Calculated properties

compound & space group & system & functional & remark & atomic volume [Å^3/atom] & measured \\
\hline
zinc telluride & P6$_{4}$22, hexagonal & (11$\bar{2}$0) in-plane biaxial strain of -2.4% & bond-order (force field) & doubtful: it relaxed to a cell whose proportions differ from the given one's by over 8% & 24.2 & unstrained ZnTe (F-43m): volume 28.22 Å³/atom (diffraction) \\
PtRu$_{3}$Sc$_{2}$ & R$\bar{3}$m, rhombohedral & - & hybrid DFT (HSE06) & - & 16.3 & - \\
MgCd2STe2 & I-4m2 & - & rSCAN & - & 31.2 & - \\
AuIr$_{2}$Cr$_{3}$Zr$_{6}$ & Cmmm, orthorhombic & - & hybrid DFT (HSE06) & doubtful & 18.3 & - \\